{"compound": "MgCu2Cl6", "space_group": "C2/m", "method": "r2SCAN+rVV10", "volume [Å³/atom]": 21}
{"compound": "MgO", "space_group": "Pm-3m", "system": "at 12 GPa", "method": "DFT-r2SCAN", "volume [Å³/atom]": 8, "experiment": "MgO (Fm-3m) at ambient pressure: volume 9.35 Å³/atom (300 K, diffraction)"}
{"compound": "Sr2Ca2AsBiO", "space_group": "No. 107", "method": "SevenNet-0+D3(BJ) (machine-learned potential)", "volume [Å³/atom]": 26}
{"compound": "InRuGa", "space_group": "No. 63", "method": "PET-OMat-S (machine-learned potential)", "volume [Å³/atom]": 17}
{"compound": "Nb9AsO25", "space_group": "No. 85", "system": "+1.5% uniaxial strain along [110]", "method": "DFT-PBEsol", "volume [Å³/atom]": 14}
{"compound": "Sc3Rh2Ag3", "space_group": "No. 189", "method": "DFT-r2SCAN", "volume [Å³/atom]": 18}
{"compound": "Ti2TaCu6", "space_group": "No. 191", "system": "at 4.5 GPa", "method": "DFT-PBEsol", "volume [Å³/atom]": 13}
{"compound": "GaB2NSb2", "space_group": "No. 156", "method": "DFT (LDA)", "volume [Å³/atom]": 16}
{"compound": "Ru2Si", "space_group": "No. 194", "method": "DFT-r2SCAN", "volume [Å³/atom]": 13}
{"compound": "MgIr2O6", "space_group": "No. 65", "method": "DFT-PBEsol", "volume [Å³/atom]": 11}
{"compound": "Sn3Si2", "space_group": "No. 160", "system": "-0.8% uniaxial strain along [11-20]", "method": "N12", "volume [Å³/atom]": 28}
{"compound": "AlN", "method": "TM", "volume [Å³/atom]": 10, "experiment": "volume 10.43 Å³/atom (diffraction)"}
{"compound": "Al2Mo5", "space_group": "No. 12", "method": "DFT-HSE06", "volume [Å³/atom]": 15}
{"compound": "W3Si5C8", "space_group": "P3m1", "method": "DFT-PBEsol", "volume [Å³/atom]": 11}
{"compound": "BiO2", "space_group": "C2/c", "system": "+3% biaxial strain in the (100) plane", "method": "DFT-r2SCAN", "volume [Å³/atom]": 15, "experiment": "unstrained BiO2 (C2/c): volume 13.98 Å³/atom (diffraction)"}
{"compound": "orthorhombic perovskite ScVO3", "method": "CHGNet 0.3.0 (machine-learned potential)", "volume [Å³/atom]": 11}
{"compound": "C3H6N8", "space_group": "P-1", "system": "at 0.5 GPa", "method": "r2SCAN+D3(BJ)", "volume [Å³/atom]": 8, "experiment": "C3H6N8 (P-1) at ambient pressure: volume 8.57 Å³/atom (150 K, diffraction)"}
{"compound": "Zr4PbC2Se", "space_group": "No. 187", "method": "PET-OMat-S (machine-learned potential)", "volume [Å³/atom]": 18}
{"compound": "SrCu2Se4", "space_group": "No. 88", "method": "SCAN+rVV10", "volume [Å³/atom]": 24}
{"compound": "Lu2ZnNi2", "space_group": "Immm", "method": "DFT-r2SCAN", "volume [Å³/atom]": 17}
{"compound": "TiNbNi2Cd2", "space_group": "No. 164", "method": "DFT-PBEsol", "volume [Å³/atom]": 15}
{"compound": "Li2HgSnS2Te2", "space_group": "No. 42", "method": "PET-OMAD-S+D3(BJ) (machine-learned potential)", "volume [Å³/atom]": 25}
{"compound": "Lu2SSe2", "space_group": "Immm", "method": "PET-OMat-S (machine-learned potential)", "volume [Å³/atom]": 26}
{"compound": "Pd3Bi2Se2", "space_group": "No. 12", "system": "+0.75% uniaxial strain along [001]", "method": "DFT-r2SCAN", "volume [Å³/atom]": 22}